Computed values

DFT (r2SCAN) predicts that CrFeCoGe [I-4m2] has a max. atomic moment of 2.34 Bohr magnetons, a modulus of the electron spin polarization P(EF) of 0.0 % and an energy gain of the FM state over the most stable alternative spin configuration of -26 meV per magnetic atom.
DFT (r2SCAN) predicts that CdGa2S4 (cadmium thiogallate) [P-42c, No. 112] has a magnetic moment per atom of 0.0 μ_B/atom.
r²SCAN+U gives the zinc cobalt iron oxide ZnCo3Fe8O16 [P-4m2, No. 115] a ΔEf of -1.6 eV/atom.
r²SCAN+U gives Fe2TiO5 (ferric titanate) [P-1, No. 2] a max. atomic moment of 4.02 Bohr magnetons, a saturation magnetization of 0.69 T and an energy gain of the FM state over the most stable alternative spin configuration of -109 meV per magnetic atom.
DFT (PBE) gives the titanium oxide Ti4O5 [I4/m, No. 87] a mass per unit volume of 4.91 g/cm³, a decomposition energy (negative if stable) of 42 meV atom⁻¹, a cohesive energy of 6.78 eV/atom and a DOS at EF of 0.42 per eV per atom.
DFT (PBE) predicts that the manganese nickel phosphide MnNiP [P-62m, No. 189] has a mass per unit volume of 6.96 g/cm³, a decomposition energy (negative if stable) of -27 meV atom⁻¹, a cohesive energy of 4.60 eV/atom and a DOS at EF of 0.46 per eV per atom.
r²SCAN+rVV10 gives V2SmK2RbO8 [P-3m1, No. 164] a G of 27 GPa and an elastic modulus of 70 GPa.
r²SCAN+rVV10 predicts that SnTe2 [P-3m1] has a mass per unit volume of 6.73 g/cm³, a cohesive energy of 2.97 eV/atom and a DOS at EF of 0.52 per eV per atom.
r²SCAN+D4 gives PaXeF9 [P1, No. 1] (species: F2) an energy required to liberate one F2 molecule of 1.68 eV per molecule and a relative mass loss Δm/m0 for the first F2 release step of 7.1 %.
DFT (r2SCAN) predicts that the Sm-Au-In compound SmAu4In2 [I4/mmm, No. 139] has a mass per unit volume of 13.50 g/cm³ and a DOS at EF of 0.28 per eV per atom.
hybrid DFT (HSE06) predicts that Cs2HfI6 (cesium hafnium iodide) [Fm-3m, No. 225] has a computed band-gap energy of 3.0 eV.
hybrid DFT (HSE06) predicts that Cs2Sr2BiAs [P4mm] has a computed lowest direct bandgap of 1.53 eV.
DFT (r2SCAN) predicts that PbCu2S2 [I4/mmm] has a mass per unit volume of 7.39 g/cm³, a decomposition energy (negative if stable) of 66 meV atom⁻¹ and a cohesive energy of 3.64 eV/atom.
DFT (PBE) gives CaSeO3 (calcium selenite) [P213, No. 198] a mass per unit volume of 3.64 g/cm³, a decomposition energy (negative if stable) of 20 meV atom⁻¹ and a cohesive energy of 4.64 eV/atom.
DFT (r2SCAN) gives the lithium tungsten selenide LiW3Se3 [Pmna, No. 53] a ΔEf of -0.5 eV/atom.
hybrid DFT (HSE06) predicts that LiOsO4 [C2/m] has a computed band-gap energy of 1.5 eV.
DFT (PBE) gives the tantalum cobalt boride Ta2CoB2 [P4/mbm, No. 127] (non-spin-polarized) a mean atomic volume of 11 Å³/atom.
r²SCAN+U predicts that VCO3 [R-3c] has a magnetic moment per atom of 0.6 μ_B/atom.
DFT (r2SCAN) gives the iron thallium arsenide FeTlAs [P-1, No. 2] a computed lowest direct bandgap of 0.38 eV.
DFT (r2SCAN) predicts that the lanthanum manganese copper germanide LaMnCuGe2 [I-4m2, No. 119] has a magnetic moment per atom of 0.8 μ_B/atom.
DFT (r2SCAN) predicts that the Sr-La-Al compound SrLa3Al8 [P-4m2, No. 115] has a mass per unit volume of 4.41 g/cm³, a decomposition energy (negative if stable) of 4 meV atom⁻¹, a cohesive energy of 4.00 eV/atom and a DOS at EF of 0.62 per eV per atom.
DFT (PBE) gives AlLaCsAsTe2 [Cmcm, No. 63] a mean atomic volume of 37 Å³/atom.
DFT (r2SCAN) gives the silver mercury sulfide Ag2HgS2 [P21/c, No. 14] a mean atomic volume of 24 Å³/atom. In experiments on Ag2HgS2 (P21/c), the volume is 20.34 Å³/atom (diffraction).
DFT (r2SCAN) gives the sodium copper sulfide NaCu3S3 [P-6m2, No. 187] a mean atomic volume of 17 Å³/atom.
DFT (r2SCAN) predicts that rock-salt SrO [Fm-3m] has a computed band-gap energy of 3.8 eV. Experiment gives it a band gap of 5.7 eV.
r²SCAN+rVV10 predicts that ReF6 (rhenium hexafluoride) [R-3m, No. 166] has a mean atomic volume of 18 Å³/atom.
hybrid DFT (HSE06) gives HfNI (hafnium nitride iodide) [Pmmn, No. 59] a computed band-gap energy of 2.6 eV.
DFT (r2SCAN) gives the Y-Os-Ir compound YOs2Ir3 [P6/mmm, No. 191] a max. atomic moment of 0.99 Bohr magnetons, a saturation magnetization of 0.32 T, a modulus of the electron spin polarization P(EF) of 2 % and an energy gain of the FM state over the most stable alternative spin configuration of 35 meV per magnetic atom.
DFT (PBE) predicts that NaTe [P63/mmc] has a mass per unit volume of 3.82 g/cm³, a decomposition energy (negative if stable) of 26 meV atom⁻¹ and a cohesive energy of 2.44 eV/atom.
DFT (r2SCAN) predicts that HgAgAsS3 [Cc, No. 9] has an ε∞ (r2SCAN) of 8.64.
DFT (r2SCAN) predicts that the molybdenum cobalt phosphide MoCoP2 [P63/mmc, No. 194] has an incompressibility of 220 GPa.
r²SCAN+U gives the strontium nickel oxide SrNi2O5 [P-1, No. 2] a mass per unit volume of 4.93 g/cm³.